First-principles data

HSE06+D3 run on MgCs2GeTe2Se2 (space group No. 5) finished: theoretical band gap = 2.50 eV
r2SCAN+rVV10 run on AlTlAs2 (space group No. 115) finished: theoretical band gap = 0.19 eV
HSE06 run on KRbSe (space group No. 216) finished: theoretical band gap = 2.80 eV
r2SCAN0 run on Li2YBH4S2 (space group No. 143) finished: theoretical band gap = 4.43 eV
HSE06 run on MgTi4P6O24 (space group No. 148) finished: theoretical band gap = 4.40 eV
HSE06 run on In2HgGeN4 (space group No. 121) finished: theoretical band gap = 0.61 eV
HSE06+D3 run on FeBa2S4 (space group No. 62) finished: theoretical band gap = 0.25 eV
r2SCAN run on IrLi2O3 (space group No. 2) finished: theoretical band gap = 0.53 eV; vs experiment: IrLi2O3 (C2/m): band gap = 0.34 eV (optical conductivity onset)
HSE06 run on Al2Te2Se (space group No. 20) finished: theoretical band gap = 2.48 eV
HSE06 run on Mg4Ba2Ge3 (space group No. 189) finished: theoretical band gap = 0.06 eV
r2SCANh run on Be11CaSe12 (space group No. 162) finished: theoretical band gap = 1.22 eV
HSE06 run on Bi2CaO4 (space group No. 139) finished: theoretical band gap = 1.57 eV
r2SCAN run on AgAsS (space group No. 62) finished: theoretical band gap = 0.11 eV
HSE06 run on Sc6PtNaI12 (space group No. 148) finished: theoretical band gap = 0.66 eV
HSE06 run on Y5Tl3O12 (space group No. 148) finished: theoretical band gap = 2.79 eV
HSE06 run on KNa11Rh6F36 (space group P321) finished: theoretical band gap = 2.35 eV
HSE06 run on CaC2-type SrC2 finished: theoretical band gap = 2.95 eV
r2SCAN run on AlNa5O4 (space group No. 11) finished: theoretical band gap = 3.28 eV
PBEsol run on Zr11C10O2 (space group No. 164) finished: theoretical band gap = 0.00 eV
HSE06 run on Sn4SF6 (space group R3) finished: theoretical band gap = 3.24 eV
r2SCAN run on Au3LaO6 (space group No. 15) finished: theoretical band gap = 1.62 eV
G0W0 with spin-orbit coupling run on Hg2AgBa2CsTe2Se2F2 (space group No. 8) finished: theoretical band gap = 2.26 eV
HSE06 run on La2TaO6H (space group No. 14) finished: theoretical band gap = 5.69 eV
HSE06 run on NbZrYO6 (space group No. 50) finished: theoretical band gap = 5.28 eV